Calculated properties

According to GGA-PBEsol, Cu3Ag3Sn2 (space group Pm, #6) has a density of states within about 0.2 eV of the Fermi energy of 0.374 states/eV per atom.
At the GGA-PBE level, Ti2TaWCo8 (space group R3m, #160) (+2% (0001) biaxial strain, out-of-plane dimension fixed) shows a ⟨d_NN⟩ of 2.484 Å, a minimum first-shell distance around Ta of 2.745 Å and a d_max from Ta to its first coordination shell of 2.974 Å.
According to PBE+D3(BJ), Ga2AlB3As6 (space group Amm2, #38) has a density of states within about 0.4 eV of the Fermi energy of 0.072 states/eV per atom.
According to SevenNet-0 (machine-learned potential), BaSrZr2O6 (space group Fm-3m, #225) has a longitudinal acoustic velocity (polycrystalline average) of 7.003 km s⁻¹, a transverse sound velocity v_t of the polycrystalline aggregate of 3.973 km s⁻¹ and a Debye temperature from elastic wave velocities of 532.0 K.
At the GGA-PBEsol level, Cd2SSe (space group P3m1, #156) ((0001) in-plane biaxial strain of -1%) shows a conduction-band effective mass of 0.07 m_e.
At the PET-MAD-S 1.6 (machine-learned potential) level, zinc-blende SiGe (space group F-43m) shows a volume per atom of 21.4 Å³/atom.
At the r2SCAN meta-GGA level, Ir2Ni6GeSi7 (space group Pm) (+1% biaxial strain in the (001) plane) shows a density of states within about 0.4 eV of the Fermi energy of 0.254 states/eV per atom, an E_strain of 2.386 meV per atom and an average in-plane stress (tensile positive) of 2.971 GPa.
At the GGA-PBEsol level, GeSiO4 (space group Imm2, #44) (remark: doubtful) shows a ⟨d_NN⟩ of 1.640 Å.
At the GGA-PBE level, niobium arsenide (space group I41md, #109) shows a compression modulus of 161 GPa. Measurements on it find a bulk modulus of 179.6 GPa (tetragonal, powder, 300 K, high-pressure XRD).
At the GGA-PBE level, In3P2As (space group C222, #21) shows a formation energy from the elements of -0.25 eV/atom.
According to GGA-PBEsol, Ti2TaRu3 (space group Cmmm, #65) (under +2.25% shear between [001] and [100]) has a ⟨d_NN⟩ of 2.637 Å, a minimum first-shell distance around Ru of 2.621 Å and a d_max from Ru to its first coordination shell of 2.702 Å.
At the GGA-PBE level, SnGeSi10 (space group Cm, #8) shows a formation energy from the elements of 0.06 eV/atom.
At the PET-OMat-S (machine-learned potential) level, ZrMn4Al8 (space group I4/mmm, #139) shows a volume per atom of 14.2 Å³/atom.
According to GGA-PBE, Mg2Be2TeSe3 (space group R3m, #160) has a volume per atom of 24.1 Å³/atom.
According to GGA-PBE, HfZrN2 (space group P-3m1, #164) has a density of states within about 0.4 eV of the Fermi energy of 0.311 states/eV per atom.
At the PET-OMat-S (machine-learned potential) level, Ge2Si (space group Fm-3m, #225) shows a volume per atom of 19.4 Å³/atom.
At the r2SCAN meta-GGA level, a 2D slab of InGaS2 (strained +1% along both in-plane axes) shows a computed energy band gap of 2.16 eV.
At the GGA-PBE level, Sr3Ni4Ga4 (space group I-43m) shows a highest spin magnetic moment among all atomic sites of 0.000 μB.
According to SevenNet-0+D3(BJ) (machine-learned potential), WSeTe (space group R3m, #160) (remark: without LO-TO splitting) has a top zone-centre optical mode of 246 cm^-1.
According to MS2, ScHfN2F (space group P-6m2, #187) has a density of states within about 0.2 eV of the Fermi energy of 0.261 states/eV per atom.
According to PET-OMat-S (machine-learned potential), TlYS2 (space group R-3m, #166) has a volume per atom of 26.5 Å³/atom.
According to GGA-PBE, Zn2SSe (space group R-3m, #166) has a ρ_calc of 5.607 g/cm3, a ⟨d_NN⟩ of 2.595 Å, a lattice parameter a of 3.690 Å, a c-axis lattice parameter of 18.22 Å and an average of the 6 shortest interatomic distances from the Zn site of 2.617 Å.
At the PET-MAD-S 1.6+D3(BJ) (machine-learned potential) level, RuAsP (space group Pmn21, #31) (-0.75% strain applied along the [001] axis) shows a volume per atom of 15.4 Å³/atom.
At the GFN1-xTB (tight binding) level, AlGaP2 (space group P-4m2) shows a C44 of 41.48 GPa, a Voigt-Reuss-Hill Poisson ratio ν_VRH of 0.294, a Vickers hardness H_V from an empirical formula of 5.033 GPa, a longitudinal acoustic velocity (polycrystalline average) of 6.170 km s⁻¹, a transverse sound velocity v_t of the polycrystalline aggregate of 3.334 km s⁻¹ and a Debye temperature from elastic wave velocities of 395.6 K.
At the PET-OMat-S (machine-learned potential) level, Pt3PdGeSi3 (space group Pm, #6) ((100) in-plane biaxial strain of +1.5%) shows a volume per atom of 15.8 Å³/atom.
At the PET-OMat-S (machine-learned potential) level, T′-Pr2CuO4 (space group I4/mmm) (at 10 GPa) shows a volume per atom of 13.3 Å³/atom. Experiment gives Pr2CuO4 (I4/mmm) at ambient pressure a volume of 13.69 Å³/atom (diffraction).
At the WC level, SnSi3O8 (space group C2, #5) (remark: doubtful: it includes the strain energy of another functional's geometry) shows a formation energy from the elements of -2.41 eV/atom.
According to r2SCAN meta-GGA, PbSiCSn (space group R3m, #160) has a computed energy band gap of 0.00 eV.
At the GGA-PBE level, MnNbO4 (space group Cmmm, #65) (remark: not the ground state) shows a net spin moment of 0.67 Bohr magnetons per atom.
According to GW (G0W0 from PBE), sodium indate (space group R-3m, #166) has a computed lowest direct band-gap energy E_dir of 1.821 eV. When NaInO2 (rhombohedral delafossite, R-3m) is measured, the band gap is 3.9 eV (powder, diffuse reflectance spectroscopy).
According to DFT-LDA, ScGaAlN3 (space group Imm2, #44) has a volume per atom of 9.5 Å³/atom.
According to GGA-PBE, chromium disilicide (space group I4/mmm, #139) has a Debye temperature from elastic wave velocities of 835.8 K. In experiments on CrSi2 (P6222), the Debye temperature is 793 K (single crystal, from elastic constants, from the single-crystal elastic constants of Nakamura).